Within r2SCAN meta-GGA, the (11-20) surface plane of MgZr2N in R3m, rhombohedral (thickness t = 8.2 Å) is found to have a ⟨d_NN⟩ of 2.390 Å, a geometric slab thickness excluding atomic radii of 6.558 Å and a shortest interatomic contact of 2.074 Å.
Within HSE06 hybrid DFT, a (100) film of CaPd4In2 (about 12 Å thick (on the ordered crystal's own axes)) is found to have a N(E) within ~0.2 eV of E_F of 0.329 states/eV per atom.
Cu substituting for Ir (11-fold site) in Ir3Si2 in P-3m1 (1 in 18) was studied in HSE06 hybrid DFT (remark: doubtful: it includes the strain energy of another functional's geometry), where its energy of substitution equals 1.98 eV.
Within r2SCAN meta-GGA, Ca2ZnNAs in P21/m is found to have a V/N of 19.7 Å³/atom.
The (010) surface plane of SrZn2Sn2 in P2_1/m, monoclinic (thickness t = 6.8 Å) was studied in HSE06 hybrid DFT, where its work function Φ equals 4.11 eV.
Within PET-OMat-S (machine-learned potential), SrNi2Si2N in I4/mmm is found to have a lowest Γ-point phonon frequency excluding acoustic modes (imaginary reported as negative) of 132.0 1/cm.
Cl on the O site (Cl_O) in GaPOS3 in P1, triclinic (16.7% Cl substitution) was studied in r2SCAN+D3(BJ), where its net magnetic moment of the simulation cell (spin only) equals 1 μ_B and its largest on-site spin moment equals 0.258 μ_B.
Within r2SCAN meta-GGA, a neutral Ru-on-Pt antisite (site 1 of 2) in Mo3RuIrPt in Amm2 (36-atom cell) is found to have a N(E) within ~0.4 eV of E_F of 0.781 states/eV per atom.
Within PBEsol+D3(BJ), the (100) surface plane of silver chloride in P4_2/mnm, tetragonal (thickness t = 7.1 Å) is found to have an EA of 4.50 eV. Experiment gives AgCl (Fm-3m) an electron affinity of 3 eV.
The (110) surface plane of VSnO4 in I4_1md, tetragonal (thickness t = 4.6 Å) was studied in DFT (PBEsol), where its N(E) within ~0.2 eV of E_F equals 0.216 states/eV per atom and its largest on-site spin moment equals 0.000 μ_B.
Within r2SCAN meta-GGA, SmScGe in I4/mmm, tetragonal is found to have a magnetization M of 2.02 μB/atom. Measurements on SmScGe (I4/mmm) find a saturation moment per atom of 0.06667 μB (approximate).
Within HSE06 hybrid DFT, the (001) surface plane of MgAu6Zn5 in Immm, orthorhombic (thickness t = 19.7 Å) is found to have a work function Φ of 4.81 eV.
SrCa3Au2O4Cl2 in Pm, monoclinic was studied in SevenNet-l3i5 (machine-learned potential), where its bulk modulus K equals 58 GPa.
La2C2N4ClF in Pm, monoclinic was studied in DFT (PBEsol), where its V/N equals 14.9 Å³/atom.
Within BEEF-vdW, IrAl2 in Cmcm, orthorhombic is found to have a N(E) within ~0.4 eV of E_F of 0.224 states/eV per atom.
Within r2SCAN meta-GGA, the (11-20) surface plane of Cs2FeF6 in P-3m1, trigonal (thickness t = 6.1 Å) is found to have a ⟨d_NN⟩ of 2.069 Å, a geometric slab thickness excluding atomic radii of 5.005 Å and a shortest interatomic contact of 1.756 Å.